DFT results

hexagonal ZrW2AlC2 (space group P6_3/mmc), on the lattice of TiW2AlC2 / PBEsol / density of states within about 0.4 eV of the Fermi level: 0.392 states/eV per atom
InSb (space group P-6m2), on the lattice of InBi / PBEsol / density of states within about 0.2 eV of the Fermi level: 0.561 states/eV per atom / mean Fermi velocity: 9.538 10⁵ m/s
rhombohedral CoPtAl6 (space group R3m), on the lattice of CoNiAl6 / PBEsol / mean distance to the nearest neighbour: 2.619 Å / mean distance from the Pt site to its 12 nearest neighbours: 2.682 Å
BaAu2SiS3Se (space group P1) / r2SCAN / density: 5.972 g/cm³ / mean distance to the nearest neighbour: 2.352 Å / lattice constant a: 6.350 Å / lattice constant c: 6.506 Å / mean distance from the Au site to its 5 nearest neighbours: 2.813 Å
HgGaCl4 (space group P-1), +1.2% uniaxial strain along [100] / rev-vdW-DF2 / energy relative to the unstrained cell: 0.082 meV/atom / uniaxial stress, positive in tension: 0.202 GPa
rhombohedral Sc4Pd3 (space group R-3m) / PBEsol / lowest optical phonon at the zone centre (negative if imaginary): 83.46 cm⁻¹
trigonal AuSnSb (space group P3m1) / r2SCAN / volume: 25.0 Å³ per atom
cubic BaSi2 (space group P4_332), at 1.5 GPa / PET-OMat-S (machine-learned potential) / volume: 25.1 Å³ per atom; vs observed: BaSi2 (P-3m1) at ambient pressure: volume 25.20 Å³/atom (diffraction)
orthorhombic AgMnSnSe4 (space group Imma) / HSE06 / calculated band gap: 0.00 eV
trigonal GeSiC (space group P-3m1) / LDA / density of states within about 0.2 eV of the Fermi level: 0.180 states/eV per atom
hexagonal CePt2Zn3 (space group P6/mmm), -1% biaxial strain in the (0001) plane / PBEsol / lattice constant a: 5.210 Å / lattice constant c: 4.322 Å / density: 11.87 g/cm³ / mean distance to the nearest neighbour: 2.682 Å / shortest distance from Zn to its first shell of neighbours: 2.605 Å / longest distance from Zn to its first shell of neighbours: 2.633 Å
Pt4Co4Ge (space group I4/mmm) / r2SCAN / longitudinal speed of sound in a polycrystal: 4.540 km/s / transverse speed of sound in a polycrystal: 2.297 km/s / elastic Debye temperature: 323.3 K
trigonal In3LaAs2 (space group P-3m1) / PBEsol / formation energy: -0.38 eV per atom
tetragonal PtNi3 (space group I4/mmm) / LDA / calculated band gap: 0.00 eV
rhombohedral Sr2SbI (space group R-3m) / PBEsol (remark: without LO-TO splitting) / highest zone-center phonon: 136 cm⁻¹
rhombohedral Hf3Zr3PtCu (space group R3) / r2SCAN+rVV10 / formation energy: -0.26 eV per atom
tetragonal CoPt2Ni (space group P4/mmm) / LDA / magnetic moment: 0.77 μB per atom
tetragonal La8AsP3Sb4 (space group I4/mmm) / PBEsol / bulk modulus: 65 GPa
orthorhombic ordered In0.875Al0.125P (space group Amm2) / r2SCAN / electron effective mass: 0.10 electron masses
NiAgAl5 (space group R3m) / PBEsol / volume: 15.2 Å³ per atom
trigonal Na2ReF6 (space group P-3m1) / AM05 (remark: doubtful: it includes the strain energy of another functional's geometry) / formation energy: -2.39 eV per atom
cubic Fe2Al3Sn (space group Fd-3m) / PBEsol / Poisson's ratio (Hill average): 0.349 / longitudinal speed of sound in a polycrystal: 5.787 km/s / transverse speed of sound in a polycrystal: 2.787 km/s / elastic Debye temperature: 381.8 K
rhombohedral CdHg2Zn2S5 (space group R3m) / HSE06 / electron effective mass: 0.14 electron masses
Hf3VN (space group Pm-3m), on the lattice of Hf3TaN / r2SCAN+rVV10 / density of states within about 0.2 eV of the Fermi level: 0.698 states/eV per atom / largest spin moment on one atom: 0.001 μB